Calculated properties

crystal & symmetry & method & remark & result & expt. \\
\hline
CrTi$_{15}$S$_{32}$ & R$\bar{3}$m, no. 166 & r2SCANh & the magnetic order is undecided & largest atomic moment 2.72 μB; magnetisation 0.04 T & - \\
Zn$_7$Be$_8$RuS$_{16}$ & P1, no. 1 & r2SCAN meta-GGA & the magnetic order is undecided & largest atomic moment 1.08 μB; magnetisation 0.04 T; lead of parallel spins over the best other order -2 meV per magnetic atom & - \\
Ca$_7$Mg$_4$VO$_{12}$ & P3m1, no. 156 & PBE0 & - & largest atomic moment 2.30 μB; magnetisation 0.00 T; lead of parallel spins over the best other order -2 meV per magnetic atom & - \\
double perovskite Ba$_2$NiMoO$_6$ & - & r2SCAN+U+rVV10 & - & largest atomic moment 1.72 μB; magnetisation 0.00 T; lead of parallel spins over the best other order -15 meV per magnetic atom & ordered moment 2.04 μB (for Ni, neutron powder diffraction) \\
UFeGa & P-62m & r2SCAN meta-GGA & - & largest atomic moment 2.18 μB; magnetisation 0.14 T; size of the spin polarisation at Fermi level 46 % & - \\
Mn$_4$Co$_5$Zn & P4/mmm, no. 123 & r2SCAN meta-GGA & the magnetic order is undecided & largest atomic moment 3.02 μB; magnetisation 0.00 T; size of the spin polarisation at Fermi level 0.00 %; lead of parallel spins over the best other order -3 meV per magnetic atom & - \\
MnFe$_7$ & I4/mmm, no. 139 & r2SCAN meta-GGA & - & largest atomic moment 3.46 μB; magnetisation 2.68 T; size of the spin polarisation at Fermi level 60 %; lead of parallel spins over the best other order 18 meV per magnetic atom & - \\
NdThCo$_4$ & R3m, no. 160 & r2SCAN meta-GGA & 4f moments left out & largest atomic moment 1.59 μB; size of the spin polarisation at Fermi level 0.00 % & - \\
LiLa$_4$NiO$_8$ & Cmmm, no. 65 & r2SCAN meta-GGA & - & largest atomic moment 0.79 μB; magnetisation 0.00 T; lead of parallel spins over the best other order -1 meV per magnetic atom & - \\
Rh$_2$Pt$_5$ & C2/m, no. 12 & r2SCAN meta-GGA & - & largest atomic moment 1.04 μB; magnetisation 0.45 T; size of the spin polarisation at Fermi level 4 %; lead of parallel spins over the best other order 27 meV per magnetic atom & - \\
Zn8In7GeP8S8 & R3m & B3LYP & the magnetic order is undecided & largest atomic moment 0.15 μB; magnetisation 0.01 T & - \\
CeCoSi & P4/nmm, no. 129 & r2SCAN meta-GGA & - & largest atomic moment 0.88 μB; magnetisation 0.08 T; size of the spin polarisation at Fermi level 37 %; lead of parallel spins over the best other order -19 meV per magnetic atom & - \\